[r²SCAN] MnPt₄Al₃ in I4/mmm: largest atomic moment = 3.97 μB, magnetisation = 0.00 T, size of the spin polarisation at Fermi level = 0.00 %, lead of parallel spins over the best other order = -167 meV per magnetic atom
[r²SCAN] Co6GaAlB6 in Cmcm (remark: the magnetic order is undecided): largest atomic moment = 0.41 μB, magnetisation = 0.00 T, size of the spin polarisation at Fermi level = 0.00 %, lead of parallel spins over the best other order = 0.0 meV per magnetic atom
[r²SCAN] Ni₂AlO₄ in Fd-3m (remark: the magnetic order is undecided): largest atomic moment = 1.34 μB, magnetisation = 0.53 T, size of the spin polarisation at Fermi level = 100 %, lead of parallel spins over the best other order = 3 meV per magnetic atom
[r²SCAN] FeRu₂Bi in Fm-3m: largest atomic moment = 3.42 μB, magnetisation = 0.89 T, size of the spin polarisation at Fermi level = 18 %, lead of parallel spins over the best other order = 143 meV per magnetic atom
[HSE06] Ba2CuTeO6 in I4/mmm: largest atomic moment = 0.77 μB, magnetisation = 0.00 T, lead of parallel spins over the best other order = -19 meV per magnetic atom
[r²SCAN] V₉Ru₃Au₄ in P4mm: largest atomic moment = 1.34 μB, magnetisation = 0.00 T, size of the spin polarisation at Fermi level = 0.00 %
[r²SCAN] MnCo in Cmmm: largest atomic moment = 3.39 μB, magnetisation = 0.00 T, size of the spin polarisation at Fermi level = 0.00 %, lead of parallel spins over the best other order = -93 meV per magnetic atom
[HSE06] Ti2VO5 in Cmcm (remark: the magnetic order is undecided): largest atomic moment = 1.80 μB, magnetisation = 0.00 T
[r2SCAN+rVV10] GdCuCd₇Zn₇Te₈Se₈ in Cm (remark: the magnetic order is undecided): largest atomic moment = 6.99 μB, magnetisation = 0.09 T, lead of parallel spins over the best other order = 0.0 meV per magnetic atom
[r²SCAN] RuTa₄N₃ in P-6m2 (remark: the magnetic order is undecided): largest atomic moment = 0.06 μB, magnetisation = 0.00 T, size of the spin polarisation at Fermi level = 0.00 %, lead of parallel spins over the best other order = 0.0 meV per magnetic atom
[r²SCAN] Co₃IrGe₆Te₂ in P1 (remark: the magnetic order is undecided): largest atomic moment = 0.75 μB, magnetisation = 0.06 T, size of the spin polarisation at Fermi level = 43 %
[HSE06] LuUO₄ in I4₁/amd: largest atomic moment = 0.90 μB, magnetisation = 0.16 T, lead of parallel spins over the best other order = 1 meV per magnetic atom
[r²SCAN] MnFeCo2 in P4/nmm: largest atomic moment = 3.38 μB, magnetisation = 0.00 T, size of the spin polarisation at Fermi level = 0.00 %, lead of parallel spins over the best other order = -55 meV per magnetic atom
[r2SCAN+U] monoclinic vanadium sesquioxide (remark: the magnetic order is undecided): largest atomic moment = 1.46 μB, magnetisation = 0.00 T; vs measured: ordered moment = 1.2 μB (for V, neutron diffraction)
[r2SCAN+rVV10] 4Hb-TaSe2 in P63/mmc: largest atomic moment = 0.32 μB, magnetisation = 0.00 T, size of the spin polarisation at Fermi level = 0.00 %, lead of parallel spins over the best other order = -20 meV per magnetic atom
[r²SCAN] CuOsO4 in I41md (remark: the magnetic order is undecided): largest atomic moment = 0.24 μB, magnetisation = 0.01 T, size of the spin polarisation at Fermi level = 3 %, lead of parallel spins over the best other order = 0.0 meV per magnetic atom
[r2SCAN+U+rVV10] copper bismuth oxide in P-1: largest atomic moment = 0.67 μB, magnetisation = 0.00 T, lead of parallel spins over the best other order = -14 meV per magnetic atom; vs measured: Bi2CuO4 (P4/ncc): ordered moment = 0.85 μB (for Cu, by neutron diffraction)
[r2SCAN+rVV10] In15CmTe8Se16 in Cm (remark: the magnetic order is undecided): largest atomic moment = 6.73 μB, magnetisation = 0.06 T, lead of parallel spins over the best other order = 0.0 meV per magnetic atom
[r2SCAN+rVV10] Cr₂₃RuO₇₂ in Pm (remark: the magnetic order is undecided): largest atomic moment = 0.61 μB, magnetisation = 0.02 T
[r²SCAN] Ca₂IrPd₇Al₂ in Pmmm (remark: the magnetic order is undecided): largest atomic moment = 0.44 μB, magnetisation = 0.00 T, size of the spin polarisation at Fermi level = 0.00 %, lead of parallel spins over the best other order = 0.0 meV per magnetic atom
[r²SCAN] TlSr₂MnMoReO₁₂ in C2/c: largest atomic moment = 0.76 μB, magnetisation = 0.00 T, lead of parallel spins over the best other order = -4 meV per magnetic atom
[r²SCAN] Zr₁₁NbSn₆ in P-31m (remark: the magnetic order is undecided): largest atomic moment = 0.19 μB, magnetisation = 0.01 T, size of the spin polarisation at Fermi level = 16 %, lead of parallel spins over the best other order = 4 meV per magnetic atom
[r²SCAN] Fe₅Co₄Ge in Cmmm: largest atomic moment = 3.04 μB, magnetisation = 2.11 T, size of the spin polarisation at Fermi level = 4 %, lead of parallel spins over the best other order = 176 meV per magnetic atom
[r²SCAN] Tl₇Ru₈O₂₈ in R-3m (remark: the magnetic order is undecided): largest atomic moment = 1.26 μB, magnetisation = 0.00 T, size of the spin polarisation at Fermi level = 6 %, lead of parallel spins over the best other order = -28 meV per magnetic atom
[r2SCAN+U] CoSc2O4 in Fd-3m: largest atomic moment = 2.56 μB, magnetisation = 0.00 T, lead of parallel spins over the best other order = -3 meV per magnetic atom
[r2SCAN+U+rVV10] Co3Si4O10(OH)2 in P-1 (remark: the magnetic order is undecided): largest atomic moment = 2.62 μB, magnetisation = 0.47 T, lead of parallel spins over the best other order = 0.0 meV per magnetic atom
[r2SCANh] AuGa19Sn5O40 in Cm (remark: the magnetic order is undecided): largest atomic moment = 0.92 μB, magnetisation = 0.03 T
[HSE06] SrCo₂F₆ in P-31m (remark: the magnetic order is undecided): largest atomic moment = 2.66 μB, magnetisation = 0.54 T, lead of parallel spins over the best other order = 0.0 meV per magnetic atom
[r²SCAN] Mn₈CoPt₇ in I4/mmm: largest atomic moment = 4.01 μB, magnetisation = 0.04 T, size of the spin polarisation at Fermi level = 78 %, lead of parallel spins over the best other order = -74.9 meV per magnetic atom
[r2SCAN+rVV10] Cs₄Ca₄La₁₀Te₁₅ in P-3m1 (remark: the magnetic order is undecided): largest atomic moment = 0.09 μB, magnetisation = 0.01 T, size of the spin polarisation at Fermi level = 9 %
[r²SCAN] Ba2RuO3 in Immm: largest atomic moment = 0.98 μB, magnetisation = 0.00 T, lead of parallel spins over the best other order = -24 meV per magnetic atom
[r²SCAN] MnAl in P-1: largest atomic moment = 3.32 μB, magnetisation = 0.00 T, size of the spin polarisation at Fermi level = 0.00 %, lead of parallel spins over the best other order = -35 meV per magnetic atom; vs measured: MnAl (L1_0, P4/mmm): saturation magnetisation = 0.704 T; MnAl (τ, P4/mmm): ordered moment = 1.94 μB (for Mn)